Calculated properties

pyrite-type PtP2 (Pa-3) by PBEsol -> a-axis length 5.694 Å, ρ_calc 9.248 g/cc, mean nearest-neighbour (NN) spacing 2.254 Å, minimum interatomic distance 2.186 Å; vs lab value: a = 5.696 Å (pyrite), density = 9.01 g/cm³
B4 magnesium oxide(112̄0) slab, film 8.3 angstroms in thickness by r²SCAN -> conduction band minimum below the vacuum level 2.10 eV; vs lab value: MgO (Fm-3m): electron affinity = 1 eV
ordered Ta₀.₅Nb₁.₅VC₃ (C2/m, monoclinic) by r²SCAN -> density of states N(E) averaged over approximately E_F ± 0.4 eV 0.418 states/eV per atom
NiPtAs4 (P21/c) by PW91 -> computed energy band gap 0.00 eV
ilmenite-type lithium niobate(0001) slab, film 4.7 angstroms in thickness by PBEsol -> ionization energy 6.62 eV
2H-WS2 (P63/mmc), sheet, 2 layers by PW91 -> conduction band minimum below the vacuum level 3.97 eV; vs lab value: WS2 (R3m): electron affinity = 3.62 eV (film, 1 layer, inverse photoemission with UPS)
Fe1 Ni1(112̄0) slab (R3̄m, rhombohedral), film 7.6 angstroms in thickness by r²SCAN -> density of states N(E) averaged over approximately E_F ± 0.2 eV 0.869 states/eV per atom, near-E_F spin polarization -68.02 %, largest local magnetic moment (spin contribution) 3.173 μB
galena (lead sulfide) (Fm3̄m, cubic), (001) facet, film 14.9 angstroms in thickness by WC -> ionization energy 4.25 eV; vs lab value: PbS (Fm-3m): ionisation energy = 5 eV (photoemission threshold)
Au3 Cu1 Sn4(100) slab (C2/m, monoclinic), film 16.1 angstroms in thickness by PET-MAD-S 1.6 (machine-learned potential) -> surface formation energy 0.91 J m-2
Au1 In1 Pd2 Sn1 (P3m1, trigonal), point defect Cd_Pd (next to 3 Au, 2 In, 3 Pd and 3 Sn), 1-in-12 replacement by r²SCAN -> density of states N(E) averaged over approximately E_F ± 0.4 eV 0.354 states/eV per atom
Au3 Sc1 (P6₃/mmc, hexagonal), neutral point defect V_Au, cell size N_atoms = 24 by AM05 -> density of states N(E) averaged over approximately E_F ± 0.4 eV 0.530 states/eV per atom
ullmannite-type PdSbSe by r²SCAN -> a-axis length 6.389 Å, ρ_calc 7.824 g/cc, mean nearest-neighbour (NN) spacing 2.652 Å, average distance d_avg from Se to the 4 nearest atoms 2.653 Å; vs lab value: a = 6.324 Å (diffraction), density = 8.09 g/cm³ (milotaite, calculated from X-ray cell)
silver carbonate(001) slab (P2₁/m, monoclinic), film 5.0 angstroms in thickness by r²SCAN -> computed minimum direct band gap 2.129 eV
BiSbS3 (C2/m), sheet, 2 layers by HSE06@PBE -> computed energy band gap 1.44 eV
Ga3PAs2 (Imm2), (100) surface, 4.0 Å film by r²SCAN+D3(BJ)-ATM (remark: doubtful: it includes the strain energy of another functional's geometry) -> surface formation energy 0.70 J m-2
rutile magnesium fluoride(110) slab (P4₂/mnm, tetragonal), film 9.8 angstroms in thickness by PBE0 -> computed energy band gap 8.83 eV; vs lab value: bulk MgF2 (P42/mnm): band gap = 12.4 eV (reflectance)
IrRhZnGe (F-43m), (110) surface, 6.5 Å film by PBE -> WF 4.87 eV
ordered Ge₁.₂₅Si₀.₇₅C (Pm, monoclinic), neutral point defect Si_C (site 3 of 4), cell size N_atoms = 24 by GFN1-xTB (tight binding) -> density of states N(E) averaged over approximately E_F ± 0.4 eV 0.077 states/eV per atom
germanium selenide, point defect Al_Ge in a sheet, 12.5% Al-doped by MS2 -> WF 3.44 eV
Al2 Co1 Ni1 (P2₁, monoclinic) by PET-OMat-S (machine-learned potential) (remark: without LO-TO splitting) -> top zone-centre optical mode 395 cm^-1
P3 Ru3 Sc2 Zr1 (Amm2, orthorhombic) by PBE -> density of states N(E) averaged over approximately E_F ± 0.4 eV 0.472 states/eV per atom
ordered GaAs₀.₂₅Sb₀.₇₅ (P3m1, trigonal), neutral point defect As_Ga (site 4 of 4), cell size N_atoms = 32 by PBE -> density of states N(E) averaged over approximately E_F ± 0.4 eV 0.097 states/eV per atom
Ag1 Co1 Ir1(100) slab (Imm2, orthorhombic), film 5.4 angstroms in thickness by PBEsol -> density of states N(E) averaged over approximately E_F ± 0.2 eV 1.200 states/eV per atom, largest local magnetic moment (spin contribution) 2.039 μB
Cl1 Ga1 Te1 (Pnnm, orthorhombic) by PET-OMat-S+D3(BJ) (machine-learned potential) -> volume 28.5 Å3/atom; vs lab value: volume = 28.80 Å³/atom (diffraction)